First-principles data

| Compound | Space group | Case | Theory | Remark | Highest zone-center phonon [cm⁻¹] | expt. |
|---|---|---|---|---|---|---|
| B20 CoSi | P213 | +1% biaxial strain in the (001) plane, other dimensions held | PET-OMAD-S (machine-learned potential) | without LO-TO splitting | 422 | unstrained CoSi (B20 cubic, P213): highest zone-centre phonon = 423.4 cm⁻¹ (single crystal, 40 K, inelastic neutron scattering) |
| ordered Cd0.5Zn0.5S | R3m, #160 | - | PBEsol+D3 | without LO-TO splitting | 344 | - |